{"formula": "La5BiS4", "sg": "I4/mmm", "xc": "HSE06", "calculated energy gap [eV]": 0.0}
{"formula": "Ni2PdTe2", "sg": "C2/c", "xc": "HSE06", "calculated energy gap [eV]": 0.0}
{"formula": "CdAlNpO6", "sg": "P-31c", "xc": "HSE06", "calculated energy gap [eV]": 2.6}
{"formula": "InPuSnBr6", "sg": "P-31c", "xc": "r²SCAN+rVV10", "calculated energy gap [eV]": 0.9}
{"formula": "Ra2YCr3O8", "sg": "P4/mmm", "xc": "HSE06", "calculated energy gap [eV]": 0.0}
{"formula": "ZrCuP", "sg": "P-6m2", "xc": "HSE06", "calculated energy gap [eV]": 0.0}
{"formula": "AlS", "sg": "Imm2", "xc": "HSE06", "calculated energy gap [eV]": 2.2}
{"formula": "C14H10CdN6O6", "sg": "C2/c", "xc": "HSE06", "calculated energy gap [eV]": 3.3}
{"formula": "KSiBO4", "sg": "P31c", "xc": "HSE06", "calculated energy gap [eV]": 7.3}
{"formula": "C12H8AgN2O4", "sg": "P2_1/c", "xc": "r²SCAN+rVV10", "calculated energy gap [eV]": 1.0}
{"formula": "CuScSnTe3", "sg": "Cmcm", "xc": "HSE06", "calculated energy gap [eV]": 0.6}
{"formula": "Sc3CSF", "sg": "P21/m", "xc": "HSE06", "calculated energy gap [eV]": 0.0}
{"formula": "NaWCl6", "sg": "C2/c", "xc": "HSE06", "calculated energy gap [eV]": 1.4}
{"formula": "V3CrFe2", "sg": "P4/mmm", "xc": "r2SCAN", "calculated energy gap [eV]": 0.0}
{"formula": "Bi2Ti2O7", "sg": "Ima2", "observed": "Bi2Ti2O7 (Fd-3m): band gap = 2.9 eV (powder)", "xc": "HSE06", "calculated energy gap [eV]": 3.8}
{"formula": "P-Cu2WS4", "observed": "Cu2WS4 (I-42m): band gap = 2.1 eV (powder, diffuse reflectance)", "xc": "HSE06", "calculated energy gap [eV]": 2.2}
{"formula": "Cr5S4", "sg": "I4/m", "xc": "HSE06", "calculated energy gap [eV]": 0.0}
{"formula": "Fr2NaRh3F12", "sg": "R-3m", "xc": "r2SCAN", "calculated energy gap [eV]": 1.5}
{"formula": "La9Ni5O19", "sg": "Fmm2", "xc": "r²SCAN+U", "calculated energy gap [eV]": 0.4}
{"formula": "Ta3SeI7", "sg": "P6_3mc", "xc": "HSE06", "calculated energy gap [eV]": 1.2}
{"formula": "SrFe2As2", "sg": "I4/mmm", "xc": "HSE06", "calculated energy gap [eV]": 0.3}
{"formula": "MgV2O6", "sg": "C2/m", "xc": "HSE06", "calculated energy gap [eV]": 4.2}
{"formula": "RhPdAs", "sg": "P4/nmm", "xc": "r2SCAN", "calculated energy gap [eV]": 0.0}
{"formula": "KCu4(PO4)3", "sg": "P-1", "xc": "HSE06", "calculated energy gap [eV]": 3.8}